Simulation summary

According to HSE06, rhombohedral Mn2P2S3Se3 in R3, No. 146 (biaxial ε∥ = +0.5%, (0001) plane) has a theoretical smallest valence-to-conduction band gap at the same k-point of 2.615 eV and a largest local magnetic moment (spin contribution) of 4.468 Bohr magnetons. As measured, unstrained MnPS1.5Se1.5 (alloy, layered rhombohedral, MnPSe3 type, R-3) has an ordered moment of 4.37 μB (for Mn, 15 K, neutron magnetic PDF). At the PBE0 level, orthorhombic Ba3SnTi2O9 in Cmm2, No. 35 shows a theoretical smallest valence-to-conduction band gap at the same k-point of 4.794 eV. At the PBEsol level, tetragonal Ba8As4OH2 in I4/mmm, No. 139 (uniaxial strain ε = +0.5% along [001]) shows a theoretical smallest valence-to-conduction band gap at the same k-point of 0.569 eV. According to GFN1-xTB (tight binding), monoclinic GeSi5N8 in Pm, No. 6 (biaxial ε∥ = -0.8%, (010) plane) has a theoretical smallest valence-to-conduction band gap at the same k-point of 4.328 eV. According to GLLB-SC, hexagonal ZnTe in P63mc, No. 186 has a theoretical smallest valence-to-conduction band gap at the same k-point of 2.095 eV. As measured, ZnTe (cubic, F-43m) has a band gap of 2.25 eV (300 K). At the HSE06 level, a 2D sheet of WSSe shows a theoretical smallest valence-to-conduction band gap at the same k-point of 2.457 eV. At the BLYP level, a 2D sheet of GeS (in-plane εxx = εyy = +1%) shows a theoretical smallest valence-to-conduction band gap at the same k-point of 2.155 eV. According to WC, rock salt AgCl has a theoretical smallest valence-to-conduction band gap at the same k-point of 2.832 eV. In the lab, AgCl (Fm-3m) shows a smallest direct gap of 5.15 eV (single crystal, direct transition at zone centre).